{"compound": "Zn4SSe2Te", "space_group": "I-42m", "system": "uniaxial strain ε = -2% along [001]", "method": "DFT-PBEsol", "cell volume per atom [Å³ per atom]": 22.7}
{"compound": "Rb2H4SeSI2", "space_group": "Pmm2", "method": "DFT-r2SCAN", "electron effective mass [m0]": 0.41}
{"compound": "KSeO2F", "space_group": "P21/m", "system": "-0.8% uniaxial strain along [100]", "method": "DFT-HSE06", "lowest zone-center optical phonon frequency (negative if imaginary) [cm^-1]": 43.47}
{"compound": "La3RuZn2", "space_group": "P4/mmm", "system": "-0.8% biaxial strain in the (001) plane", "method": "DFT-HSE06", "computed VBM–CBM gap [eV]": 0.00}
{"compound": "CsRb3Fe2O4", "space_group": "Amm2", "method": "r2SCAN+rVV10", "computed VBM–CBM gap [eV]": 0.00}
{"compound": "Y2CuAgSn", "space_group": "Amm2", "method": "DFT-r2SCAN", "lowest zone-center optical phonon frequency (negative if imaginary) [cm^-1]": 70.82}
{"compound": "Al2ScZn", "space_group": "F-43m", "method": "vdW-DF3-opt2", "remark": "doubtful", "mean Fermi velocity ⟨v_F⟩ [10⁵ m/s]": 6.006}
{"compound": "CaScZn4", "space_group": "Pmmm", "system": "ε_biax = +2% in the (001) plane", "method": "DFT-r2SCAN", "longest Ca bond length in the first coordination shell [Å]": 3.405, "strain perpendicular to the (001) plane [%]": -1.028}
{"compound": "MgSnF6", "space_group": "Fm-3m", "method": "DFT-r2SCAN", "lowest zone-center optical phonon frequency (negative if imaginary) [cm^-1]": -49.92, "average high-frequency dielectric constant": 1.881, "direction-averaged n(0)": 1.371, "n_e − n_o": 0.000}
{"compound": "BaPtSi3", "space_group": "I4mm", "method": "DFT-HSE06", "remark": "without LO-TO splitting", "ω_max(Γ) [cm^-1]": 350}
{"compound": "CsCd4P3", "space_group": "P4/mmm", "method": "DFT-PBEsol", "bulk elastic modulus [GPa]": 33}
{"compound": "AlGeSb", "space_group": "R-3m", "method": "DFT-HSE06", "DOS within ~0.2 eV of E_F [states/eV per atom]": 0.049}
{"compound": "CdCl2", "space_group": "R-3m", "method": "HSE06+D3(BJ)", "max. Γ phonon freq. (computed cell) [cm^-1]": 246.0}
{"compound": "NbIr", "space_group": "P2/m", "method": "DFT-HSE06", "cell volume per atom [Å³ per atom]": 15.7, "experiment": "NbIr (P4/mmm): volume = 15.66 Å³/atom (diffraction)"}
{"compound": "GaBr2I", "space_group": "C2/m", "method": "HSE06+D3", "computed E_g^dir [eV]": 3.952}
{"compound": "Sc3GaAlN5", "space_group": "I4mm", "system": "at the lattice parameters of Sc3InAlN5", "method": "SCAN", "computed VBM–CBM gap [eV]": 0.82}
{"compound": "TiPt6Pd", "space_group": "P4/mmm", "system": "ε_biax = +2% in the (001) plane", "method": "DFT (LDA)", "DOS within ~0.2 eV of E_F [states/eV per atom]": 0.985}
{"compound": "3R-WS2", "space_group": "R3m", "system": "external pressure of 0.5 GPa", "method": "rev-vdW-DF2", "computed E_g^dir [eV]": 1.899, "experiment": "WS2 (3R, R3m) at ambient pressure: smallest direct gap = 2.06 eV (77 K, A exciton transition energy, exciton binding not added)"}
{"compound": "IrMnTe4", "space_group": "P2/m", "method": "rVV10", "remark": "without LO-TO splitting", "ω_max(Γ) [cm^-1]": 211}
{"compound": "TaMo2Cu6Al3", "space_group": "Cmmm", "method": "EAM (force field)", "remark": "doubtful: it relaxed to a cell whose proportions differ from the given one's by over 8%", "Hill-averaged shear modulus G_H [GPa]": 36.05, "E_Hill [GPa]": 97.49, "max. Γ phonon freq. (computed cell) [cm^-1]": 269.4, "isotropic Poisson ratio (VRH)": 0.352, "longitudinal acoustic velocity (polycrystalline average) [km s⁻¹]": 4.415, "polycrystalline shear wave velocity [km s⁻¹]": 2.109}
{"compound": "SrCuF4", "space_group": "I4/mcm", "method": "DFT-r2SCAN", "heat of formation [eV per atom]": -3.06}
{"compound": "TiMnRhGe", "space_group": "F-43m", "system": "ε_biax = -0.8% in the (001) plane", "method": "DFT-HSE06", "cell volume per atom [Å³ per atom]": 12.9}
{"compound": "Ba4SrTe5", "space_group": "I4/mmm", "method": "DFT-PBEsol", "Debye temperature derived from elastic moduli [K]": 180.9}
{"compound": "Sc3Pb", "space_group": "Pm-3m", "method": "DFT-HSE06", "lowest zone-center optical phonon frequency (negative if imaginary) [cm^-1]": 119.2}
{"compound": "Ti2Co3Al", "space_group": "P4/mmm", "method": "AM05", "total magnetic moment per atom [μ_B/atom]": 0.26}
{"compound": "Ag2MgGeS2Se2", "space_group": "Fmm2", "method": "DFT-r2SCAN", "heat of formation [eV per atom]": -0.59}
{"compound": "Re2FeSn3", "space_group": "Cmmm", "method": "SevenNet-0 (machine-learned potential)", "Hill-averaged shear modulus G_H [GPa]": 21.74, "E_Hill [GPa]": 61.57, "isotropic Poisson ratio (VRH)": 0.416, "longitudinal acoustic velocity (polycrystalline average) [km s⁻¹]": 3.737, "polycrystalline shear wave velocity [km s⁻¹]": 1.420, "Debye temperature derived from elastic moduli [K]": 176.3}
{"compound": "BeZn4S4Te", "space_group": "R3m", "system": "uniaxial strain ε = -2.4% along [11-20]", "method": "PET-MAD-S 1.6 (machine-learned potential)", "elastic strain energy [meV/atom]": 3.245, "σ (uniaxial, tension positive) [GPa]": -2.132}
{"compound": "K4CdAs2", "space_group": "R-3m", "system": "external pressure of 2 GPa", "method": "optB88-vdW", "electron effective mass [m0]": 0.24}
{"compound": "Mg3BAsO3", "space_group": "P63/mmc", "method": "TPSS", "remark": "doubtful: it includes the strain energy of another functional's geometry", "heat of formation [eV per atom]": -1.95}
{"compound": "Rb3SbTe3", "space_group": "R3m", "method": "MACE-MPA-0 (machine-learned potential)", "cell volume per atom [Å³ per atom]": 45.3}
{"compound": "TiNb2B6", "space_group": "R-3m", "method": "DFT-HSE06", "cell volume per atom [Å³ per atom]": 8.9}